- BaPbZr2O6 (Pmm2), +3% biaxial (001) strain at constant perpendicular cell length: HSE06@PBE calculated band gap E_g 4.6 eV
- Nd2BiO2 (I4/mmm), (001) in-plane biaxial strain of -1%: PBEsol calculated band gap E_g 0.0 eV
- ScInSi2O7 (C2/m): LDA calculated band gap E_g 3.5 eV
- Li2FeTe2 (P-4m2), spins alternating (001) planes: r2SCAN (remark: doubtful: so small a gap may close between the k-points) calculated band gap E_g 0.0 eV
- CuAu-ordered Ga2SbAs (P-4m2), +1% biaxial strain in the (001) plane: PBEsol calculated band gap E_g 0.0 eV [experiment: unstrained GaAs0.5Sb0.5 (alloy, F-43m): band gap 0.81 eV]
- GaB3N2Sb2 (Pmm2): HSE03 calculated band gap E_g 0.0 eV
- cubic K2SiF6 (Fm-3m), +2% biaxial strain in the (001) plane: B3LYP calculated band gap E_g 9.4 eV [experiment: unstrained K2SiF6 (Fm-3m): optical gap 9.6 eV (powder, 7.3 K, exciton peak in synchrotron VUV luminescence excitation spectrum)]
- Al2AsSb (P-4m2), P222 order: HSE06@PBE calculated band gap E_g 1.3 eV
- CdZn5S6 (P3m1): HSE06 calculated band gap E_g 2.9 eV
- Cs2SnI6 (Fm-3m), -2% uniaxial strain along [001]: HSE06 calculated band gap E_g 0.7 eV
- Ti3SiSe8 (C2/m): HSE06 calculated band gap E_g 0.0 eV
- WS2 (P63/mmc), -1.5% biaxial strain in the (0001) plane: HSE06@PBE calculated band gap E_g 1.4 eV [experiment: unstrained WS2 (2H, P63/mmc): band gap 1.4 eV (bulk, indirect)]
- HfTiN (Cmmm), (001) in-plane biaxial strain of -1.5%: rVV10 calculated band gap E_g 0.0 eV
- Ru2GeSi (P2_1), at 4.5 GPa: PBEsol calculated band gap E_g 0.2 eV [experiment: RuSi0.5Ge0.5 (alloy, P213) at ambient pressure: band gap 0.2 eV (electrical transport)]
- HfZrSe4 (I-4m2), [001] axis strained uniaxially by -3%: r2SCAN (remark: doubtful: the gap is so narrow that the bands may be crossed or inverted) calculated band gap E_g 0.1 eV
- Cd5PbS6 (Cm), at the lattice parameters of Cd5HgS6: PBE0@PBE calculated band gap E_g 2.5 eV